DFT results

- strontium magnesium sulfide SrMgS2 [P4/mmm, #123], using the SrMgSe2 cell parameters: PBE0@PBE calculated minimum vertical band gap 2.739 eV
- MnGeO3 [R3c, #161]: PBE maximum site-projected spin moment 4.790 Bohr magnetons [lab value: MnGeO3 (orthopyroxene (enstatite type), Pbca): ordered moment 4.37 μB (for Mn, 1.1 K, first Mn sublattice, neutron diffraction)]
- α-GeTe [R3m], -0.8% biaxial strain in the (11-20) plane: HSE06@PBE calculated E_g 0.51 eV [lab value: unstrained GeTe (distorted rock salt, R3m): band gap 0.6 eV]
- Se [P3_121, #152]: PBEsol+D3(BJ) V/N 22.2 Å³ per atom [lab value: volume 26.10 Å³/atom (diffraction)]
- CrAl3 [Pm-3m]: MACE-MPA-0 (machine-learned potential) lowest zone-center optical phonon frequency (negative if imaginary) 174.2 cm-1
- WMo3Se2Te6 [Pm, #6], +0.5% equibiaxial strain in (001): rev-vdW-DF2 V/N 24.4 Å³ per atom
- beta-NaHSO4: HSE06@PBE calculated E_g 7.79 eV
- half-Heusler HfNiSi: PBEsol c44 94.65 GPa, VRH Poisson's ratio 0.262, speed of sound (longitudinal, polycrystalline) 5.596 km/s, polycrystalline transverse sound velocity 3.177 km/s, Debye temperature from elastic constants 420.9 K
- ZrSiC2 [P63mc]: SevenNet-0 (machine-learned potential) (remark: without LO-TO splitting) highest-frequency Γ mode without LO–TO splitting 820 cm-1
- Bi5Sb3Se12 [Pm], +1.8% shear strain between [100] and [010]: r²SCAN+rVV10 calculated E_g 1.08 eV
- h-BN [P6_3/mmc, #194], -3% uniaxial strain parallel to [1-100]: GFN1-xTB (tight binding) V/N 9.0 Å³ per atom [lab value: unstrained BN (P63/mmc): volume 9.04 Å³/atom (diffraction)]
- scandium nitride ScN [P6_3mc, #186], using the GaN cell parameters: PBEsol lowest zone-center optical phonon frequency (negative if imaginary) 122.2 cm-1, relative permittivity ε_r (electronic contribution, averaged over directions) 6.888, orientationally averaged refractive index in the long-wavelength limit 2.624, extraordinary minus ordinary refractive index 0.055 [lab value: ScN (Fm-3m): electronic permittivity 8.3 (film, spectroscopic ellipsometry); unstrained ScN (Fm-3m): refractive index 2.46]
- barium zirconium telluride Ba2ZrTe4 [I4/mmm, #139], -2.4% equibiaxial strain in (001): PET-OMat-S (machine-learned potential) energy difference ΔE with respect to the unstrained lattice 9.876 meV/atom, mean biaxial stress (tension positive) -1.794 GPa
- SrAgSeCl [P4/nmm, #129]: PBEsol effective mass of electrons 0.21 mₑ
- AsNbO4 [P-1]: PBEsol V/N 13.4 Å³ per atom
- SnSiO4 [P-42_1m, #113]: SevenNet-l3i5 (machine-learned potential) V/N 10.2 Å³ per atom